Computed values

- SnSe, atomically thin sheet: WC calculated minimum vertical band gap 0.663 eV
- ordered Cd0.5Hg0.5S0.25Te0.75 (P3m1, trigonal), (0001) biaxial strain, ε = -1%: HSE calculated minimum vertical band gap 0.191 eV, strain energy 1.545 meV/atom, average in-plane normal stress (+ tensile, − compressive) -0.761 GPa
- ordered Cd0.2Zn0.8S0.4Se0.6 (Imm2, orthorhombic), (100) biaxial strain, ε = -1%: TM calculated minimum vertical band gap 1.438 eV
- C10H12N2O8Se2 (P-1, triclinic): LDA calculated minimum vertical band gap 3.421 eV
- ordered Sr0.5Ca0.5Te2 (P4/nbm, tetragonal): HSE calculated minimum vertical band gap 1.704 eV
- ordered Mg0.5Cd0.5BeSe2 (P3m1, trigonal): r2SCANh calculated minimum vertical band gap 2.665 eV
- BaIn2O4 (P21/m), +1.6% biaxial strain in the (100) plane, other dimensions held: MS-B86bl calculated minimum vertical band gap 2.480 eV; vs measured: unstrained BaIn2O4 (monoclinic, P21/c): band gap 2.8 eV (powder, diffuse reflectance)
- AsPTe2S4 (P1): GGA-PBEsol calculated minimum vertical band gap 0.822 eV
- LiCdCl3 (C2/m, monoclinic): rev-vdW-DF2 calculated minimum vertical band gap 3.240 eV
- BaCuSeF (P4/nmm, tetragonal), fixed SrCuSeF cell: r2SCAN+D3(BJ) calculated minimum vertical band gap 1.673 eV; vs measured: BaCuSeF (P4/nmm): band gap 3.0 eV (298 K, bulk, undoped)
- LiLa2O3H (Immm, orthorhombic), applied [100]–[010] shear of +1.5%: r²SCAN calculated minimum vertical band gap 3.133 eV
- Cd3Zn3SSe5 (P3m1, trigonal): GW (G0W0@PBE) calculated minimum vertical band gap 1.577 eV
- Mg4ZnCdO6 (C2, monoclinic): HSE calculated minimum vertical band gap 3.984 eV, median of the optical transition energies 12.05 eV
- RbUO3Cl (P21/m, monoclinic): SG4 calculated minimum vertical band gap 1.855 eV
- C8H18N2O4 (C2/m), at 1 GPa: HSE06+D3(BJ) calculated minimum vertical band gap 6.949 eV
- Na3Sc3Ga2N6 (P-6, hexagonal), (0001) biaxial strain, ε = -0.8%: HSE calculated minimum vertical band gap 1.026 eV
- CsHgN3O6 (R3, rhombohedral), (0001) biaxial strain, ε = -3%: HSE calculated minimum vertical band gap 3.784 eV, strain energy 4.753 meV/atom, average in-plane normal stress (+ tensile, − compressive) -1.440 GPa
- Ag3CuY4Te8 (P-4): WC calculated minimum vertical band gap 1.691 eV
- HfSeTe (I212121, orthorhombic): r²SCAN calculated minimum vertical band gap 1.896 eV
- CsLuO2 (R-3m): r2SCAN0 calculated minimum vertical band gap 5.134 eV
- ordered Ti0.25Zr0.75S1.5Se0.5 (R-3m, rhombohedral): r2SCANh calculated minimum vertical band gap 0.619 eV
- Si2H2Cl4 (P21/c, monoclinic), +1.5% [001] uniaxial strain, lateral dimensions fixed: LAK calculated minimum vertical band gap 5.192 eV
- Cs3Ag2I (P4/mmm, tetragonal), uniaxial [100] strain of +3%: PBEsol+D3 calculated minimum vertical band gap 1.154 eV
- C18H10I2N2 (P21/c, monoclinic): LDA calculated minimum vertical band gap 2.058 eV
- C2H3P (Cmc21, orthorhombic), external pressure of 1.5 GPa: HSE06+D3 calculated minimum vertical band gap 4.240 eV
- C10H6Te2 (P-1, triclinic): r2SCAN+D3(BJ) calculated minimum vertical band gap 2.221 eV
- W3Se3S2Te (Cm, monoclinic): rev-vdW-DF2 calculated minimum vertical band gap 1.205 eV
- In7Te10 (R32, rhombohedral), external pressure of 4.5 GPa: evGW0@PBEsol calculated minimum vertical band gap 1.615 eV
- Mg2Pb2SnSe5 (I4/mmm, tetragonal): HSE calculated minimum vertical band gap 0.622 eV
- α-MoO3, (010) biaxial strain, ε = +2.4%: AK13 calculated minimum vertical band gap 3.263 eV; vs measured: MoO3 (orthorhombic alpha-MoO3, Pnma): smallest direct gap 3.2 eV (nanostructure, diffuse reflectance spectroscopy)
- LiAlSe2 (I-42d): HSE calculated minimum vertical band gap 3.998 eV; vs measured: LiAlSe2 (Pna21): band gap 3.6 eV (powder, optical band gap)
- GeBi4Se7 (P-3m1): r2SCAN+rVV10 calculated minimum vertical band gap 0.636 eV